Calculated properties

We ran PBEsol on CrCo3 (Pmmm) (remark: without LO-TO splitting) and found that its highest zone-center phonon is 281 cm⁻¹. We ran PBEsol on Li2PtCl6 (Fm-3m) (remark: without LO-TO splitting) and found that its highest zone-center phonon is 366 cm⁻¹. We ran PET-OMAD-S (machine-learned potential) on HfPd2Al (P63/mmc) (remark: without LO-TO splitting) and found that its highest zone-center phonon is 319 cm⁻¹. When Sc2NiIn8 (P4/mmm) is calculated with MACE-MPA-0 (machine-learned potential) (remark: without LO-TO splitting), the highest zone-center phonon is 183 cm⁻¹. We ran PET-OMat-S (machine-learned potential) on V15Mn (Cmmm) (remark: without LO-TO splitting) and found that its highest zone-center phonon is 275 cm⁻¹. We ran SevenNet-0 (machine-learned potential) on Y5CSe4 (I4/m) (remark: without LO-TO splitting) and found that its highest zone-center phonon is 381 cm⁻¹. When Sr2CoSbO6 (I4/m) is calculated with PET-OMat-S (machine-learned potential) (remark: not the ground state; without LO-TO splitting), the highest zone-center phonon is 727 cm⁻¹. When MnCr3Te4 (P-42m) is calculated with PBEsol (remark: without LO-TO splitting), the highest zone-center phonon is 266 cm⁻¹. We ran PBEsol on fluorite-type AuGa2 (remark: without LO-TO splitting) and found that its highest zone-center phonon is 150 cm⁻¹. We ran PBEsol on SrY2Te4 (P2/m) (remark: without LO-TO splitting) and found that its highest zone-center phonon is 189 cm⁻¹. We ran HSE06 on CoAg3 (Pm-3m) (remark: without LO-TO splitting) and found that its highest zone-center phonon is 174 cm⁻¹. We ran EAM (force field) on TiTaCo5Pt (Pmm2) (remark: without LO-TO splitting) and found that its highest zone-center phonon is 312 cm⁻¹. When Ti5Co4Pt (P4/mmm) is calculated with SevenNet-l3i5 (machine-learned potential) (remark: without LO-TO splitting), the highest zone-center phonon is 223 cm⁻¹. We ran PET-MAD-S 1.6 (machine-learned potential) on Zn2CdPb4STe6 (Cm) (remark: without LO-TO splitting) and found that its highest zone-center phonon is 239 cm⁻¹. When PbBF5 (Pmn21) is calculated with SevenNet-0 (machine-learned potential) (remark: without LO-TO splitting), the highest zone-center phonon is 1125 cm⁻¹. When Ru3Co4Ag (Cm) is calculated with PET-OMat-S (machine-learned potential) (remark: without LO-TO splitting), the highest zone-center phonon is 288 cm⁻¹. When ThFe2Si2 (I4/mmm) (uniaxial ε_[100] = -3.6%, ε_⊥ = 0) is calculated with PET-OMat-S (machine-learned potential) (remark: without LO-TO splitting), the highest zone-center phonon is 441 cm⁻¹. We ran LDA on Mn4SnC2As (P-6m2) (remark: not the ground state; without LO-TO splitting) and found that its highest zone-center phonon is 631 cm⁻¹. We ran PET-OMat-S (machine-learned potential) on SnNi4S4 (I-42m) (remark: without LO-TO splitting) and found that its highest zone-center phonon is 367 cm⁻¹. We ran PET-OMat-S (machine-learned potential) on BaPtP6 (C2/m) (remark: without LO-TO splitting) and found that its highest zone-center phonon is 454 cm⁻¹. When NaLiHgTe2 (I-4m2) is calculated with r²SCAN (remark: without LO-TO splitting), the highest zone-center phonon is 268 cm⁻¹. We ran PET-MAD-S 1.6 (machine-learned potential) on SnBi2Se2Te2 (Imm2) (remark: without LO-TO splitting) and found that its highest zone-center phonon is 172 cm⁻¹. When ZrNb2Mn (P4/mmm) is calculated with vdW-DF2 (remark: without LO-TO splitting), the highest zone-center phonon is 235 cm⁻¹. We ran PBEsol on MgSc2SiS6 (R-3) (remark: without LO-TO splitting) and found that its highest zone-center phonon is 379 cm⁻¹. We ran SevenNet-l3i5 (machine-learned potential) on a two-dimensional (2D) nanosheet of TiS2 (titanium disulphide) (+1% equibiaxial in-plane strain) (remark: without LO-TO splitting) and found that its highest zone-center phonon is 379 cm⁻¹. We ran PET-OMat-S (machine-learned potential) on InGaAs2 (P3m1) (in the InGaSb2 lattice) (remark: without LO-TO splitting) and found that its highest zone-center phonon is 168 cm⁻¹. When InAl3N2Sb2 (Cmm2) is calculated with PET-OMAD-S (machine-learned potential) (remark: without LO-TO splitting), the highest zone-center phonon is 701 cm⁻¹. When LiTaPt2 (P4/mmm) is calculated with MACE-MPA-0 (machine-learned potential) (remark: without LO-TO splitting), the highest zone-center phonon is 415 cm⁻¹. When C40 chromium disilicide (uniaxial ε_[0001] = +1%, ε_⊥ = 0) is calculated with SevenNet-l3i5 (machine-learned potential) (remark: without LO-TO splitting), the highest zone-center phonon is 379 cm⁻¹. In the lab, unstrained CrSi2 (P6422) shows a highest zone-centre phonon of 456 cm⁻¹ (single crystal, 295 K, circularly polarised Raman). We ran SevenNet-0 (machine-learned potential) on Sn5Pb4Si (Cm) (remark: without LO-TO splitting) and found that its highest zone-center phonon is 300 cm⁻¹. We ran PET-MAD-S 1.6 (machine-learned potential) on Zn4Be3Se3Te4 (R3m) (remark: without LO-TO splitting) and found that its highest zone-center phonon is 523 cm⁻¹. When NbNi2Si (Fm-3m) is calculated with SevenNet-0 (machine-learned potential) (remark: without LO-TO splitting), the highest zone-center phonon is 249 cm⁻¹.